Computed values

## In2AlAs3 [I-4m2], -3% uniaxial strain along [110]
DFT-PBEsol results
theoretical smallest direct gap: 0.182 eV

## 1T-HfSe2, -0.5% biaxial strain in the (0001) plane
HSE06@PBE results
theoretical smallest direct gap: 2.183 eV
measured: unstrained HfSe2 (1T, P-3m1): smallest direct gap 2.02 eV (reflectivity)

## GeO2 [P41212], at 6 GPa
HSEsol results
theoretical smallest direct gap: 5.172 eV
measured: GeO2 (rutile, P42/mnm) at ambient pressure: optical gap 5.35 eV (direct-allowed transition)

## ScAlO3 [C2/m], -1% uniaxial strain along [010]
RPBE results
theoretical smallest direct gap: 3.974 eV

## ScGaAl2S6 [R3]
GW (G₀W₀@PBEsol) results
theoretical smallest direct gap: 2.901 eV

## Al3P2As [Imm2]
r2SCAN+D3(BJ)-ATM results
theoretical smallest direct gap: 1.920 eV

## 1T-SnSe2 [P-3m1]
DFT (LDA) results
theoretical smallest direct gap: 0.628 eV
measured: smallest direct gap 1.62 eV (CdI2 type, single crystal, 300 K, forbidden direct transitions, optical absorption edge)

## LiNbO3 [Pm-3m]
PBE0@PBE results
theoretical smallest direct gap: 5.038 eV
measured: LiNbO3 (R3c): smallest direct gap 4.0 eV (single crystal, 298 K, direct transition)

## ordered Sc0.25In0.25Al0.5N [P3m1]
HSE03 results
theoretical smallest direct gap: 2.486 eV

## ordered Hf0.5Zr0.5O2 [P-4m2], +2.4% uniaxial strain along [001]
PW91 results
theoretical smallest direct gap: 4.432 eV

## ordered Na0.5Li0.5AlO2 [C2/m], +2.4% shear strain between [001] and [010]
HSE06@PBE results
theoretical smallest direct gap: 7.410 eV

## Sc2In2AlN5 [R3m], -0.8% biaxial strain in the (0001) plane
DFT-PBE results
theoretical smallest direct gap: 1.517 eV

## TiO2-II [Pbcn]
DFT-PBE results
theoretical smallest direct gap: 2.611 eV
measured: TiO2 (anatase, I41/amd): smallest direct gap 3.98 eV (experiment quoted from earlier work)

## ZnSnO3 [C2/m], +4.5% uniaxial strain along [001]
DFT-PBE results
theoretical smallest direct gap: 0.751 eV
measured: unstrained ZnSnO3 (R-3): optical gap 3.7 eV (at an unstated temperature, by optical absorption)

## ordered RbO3I0.5Br0.5 [Cm]
DFT-PBE results
theoretical smallest direct gap: 2.768 eV

## YAgO2 [P63/mmc], +1.2% biaxial strain in the (0001) plane
DFT-PBEsol results
theoretical smallest direct gap: 2.661 eV

## ScInGaN3 [P-3m1], on the lattice of ScInAlN3
DFT-PBE results
theoretical smallest direct gap: 1.168 eV

## MoO3-II
DFT (LDA) results
theoretical smallest direct gap: 2.565 eV
measured: MoO3 (orthorhombic alpha-MoO3, Pnma): smallest direct gap 3.2 eV (nanostructure, diffuse reflectance spectroscopy)

## ordered In0.75Ga0.25Se0.75S0.25 [P3m1], -0.75% biaxial strain in the (0001) plane
r2SCAN+D3(BJ) results
theoretical smallest direct gap: 1.023 eV

## Th2CeO6 [Immm], +1.6% uniaxial strain along [001]
r2SCAN+D4 results
theoretical smallest direct gap: 2.154 eV

## fluorite-type SiO2 [Fm-3m]
DFT-PBEsol results
theoretical smallest direct gap: 2.177 eV
measured: SiO2 (P42/mnm): optical gap 8.75 eV (single crystal, 290 K, optical absorption threshold)

## GaTaC2 [P63mc], on the lattice of GaVC2
DFT-PBEsol results
remark: doubtful
theoretical smallest direct gap: 0.994 eV

## Ca2AlTaO6 [I4/m], at 12 GPa
DFT (LDA) results
theoretical smallest direct gap: 4.224 eV

## ordered InTe0.5Se0.5, sheet
DFT-r2SCAN results
theoretical smallest direct gap: 1.575 eV

## cubic perovskite LiBaF3
r2SCAN+D3(BJ) results
theoretical smallest direct gap: 7.281 eV
measured: optical gap 10.08 eV (single crystal, VUV absorption edge)

## RbYOSe [Pmm2], on the lattice of RbYOS
DFT-PBEsol results
theoretical smallest direct gap: 0.872 eV

## bridgmanite (MgSiO3) [Pnma]
DFT-PBEsol results
theoretical smallest direct gap: 5.887 eV
measured: MgSiO3 (enstatite, Pbca): band gap 8.8 eV (300 K, normal-incidence specular reflectance)

## Ga3Al3P5As [Pmm2], -1% uniaxial strain along [100]
HSE06@PBE results
theoretical smallest direct gap: 2.152 eV

## ordered GaAs0.2Sb0.8 [Imm2], +1.5% uniaxial strain along [100]
PBE+D3 results
remark: doubtful: the gap is so narrow that the bands may be crossed or inverted
theoretical smallest direct gap: 0.040 eV
measured: unstrained GaAs0.2Sb0.8 (alloy, F-43m): band gap 0.68 eV (polycrystal, 300 K, optical)

## ordered W0.5Mo0.5SSe [P3m1], -2.4% biaxial strain in the (0001) plane
GLLB-SC results
theoretical smallest direct gap: 0.534 eV
measured: W0.5Mo0.5SSe (alloy, P63/mmc): optical gap 1.74 eV (nanostructure, UV-Vis absorbance)

## cubic perovskite AgMgF3 [Pm-3m]
GW (G₀W₀@PBE) results
theoretical smallest direct gap: 5.787 eV

## ordered Bi2S0.5Se2.5, sheet
rVV10 results
theoretical smallest direct gap: 1.248 eV